Computed values

| formula | symmetry | theory | remark | result | measured |
|---|---|---|---|---|---|
| FrMg4P3 | #123 | r2SCAN+rVV10 | - | EFG Vzz (Fr) -4.43 ×10²¹ V/m²; electric field gradient asymmetry η at the francium nucleus 0.00; EFG Vzz (Mg) -2.37 ×10²¹ V/m²; electric field gradient asymmetry η at the magnesium nucleus 0.22; magnitude of CQ(Mg) 11.4 MHz; highest pure quadrupole resonance frequency of magnesium 3.39 MHz | - |
| ZrIrGe | #62 | DFT-r2SCAN | metallic, and in good metals electrons carry most of the heat | ratio of bulk to shear moduli (K/G) 2.06; longitudinal acoustic velocity 5.30 km/s; sound velocity vT (shear mode) 2.88 km/s; mean sound speed 3.21 km/s; Debye characteristic temperature 373 K; κph,min 0.94 W m-1 K-1 | Debye temperature = 374 K (polycrystal, calorimetric, T^3 term of low-temperature specific heat) |